Calculated properties

With DFT (PBEsol), we obtain for LaIr3 (R-3m) (+1.6% biaxial strain in the (0001) plane, other dimensions held) an average distance from each atom to its closest neighbor of 2.750 Å, a shortest Ir nearest-neighbour distance of 2.603 Å and a maximum first-shell bond length around iridium of 2.766 Å.
With DFT-LDA, we obtain for Sn2HfGeSi2N8 (Pm) (+1.6% biaxial strain in the (001) plane) a theoretical lowest direct bandgap of 1.642 eV.
Calculations on HfPtSi (Pnma) (ε<sub>biax</sub> = -1% in the (001) plane) with DFT (PBEsol) yield a maximum first-shell bond length around hafnium of 3.417 Å and a (001) out-of-plane strain of 0.782 %.
With optB88-vdW, we obtain for NiAs-type PtSn (P6<sub>3</sub>/mmc) (uniaxial [11-20] strain of -1%) a mean atomic volume of 21.5 Å^3/atom. When unstrained PtSn (P63/mmc) is measured, the volume is 19.78 Å³/atom (diffraction).
With r2SCAN meta-GGA, we obtain for Fe<sub>3</sub>Co<sub>4</sub>Ni<sub>2</sub>Si<sub>3</sub> (P-3m1) a mean atomic volume of 11.0 Å^3/atom.
With DFT (PBEsol), we obtain for MgSiAs2 (R-3m) a density of states within about 0.2 eV of the Fermi energy of 0.410 states/eV per atom and an avg. Fermi velocity v<sub>F</sub> of 6.480 10⁵ m/s.
With HSE06 hybrid DFT, we obtain for inverse perovskite Ba3PbO (Pm-3m) a theoretical bandgap of 0.00 eV.
With PET-MAD-S 1.6 (machine-learned potential), we obtain for B<sub>5</sub>N<sub>3</sub>As<sub>2</sub> (R3m) a heat of formation of -0.15 eV/atom.
With r2SCAN meta-GGA, we obtain for InSbTe3 (P-1) a density of states within about 0.2 eV of the Fermi energy of 0.251 states/eV per atom.
Calculations on Mg<sub>2</sub>VAlO<sub>5</sub> (Cc) with PBE+U yield a mean atomic volume of 10.9 Å^3/atom.
Calculations on AlN (P63/mmc) with DFT-LDA yield a mean atomic volume of 14.0 Å^3/atom. In the lab, AlN (P63mc) shows a volume of 10.43 Å³/atom (diffraction).
Calculations on Cd<sub>6</sub>ZnS<sub>7</sub> (I-4m2) with Stillinger-Weber (force field) (remark: without LO-TO splitting) yield a highest-frequency Γ mode without LO–TO splitting of 435 cm-1.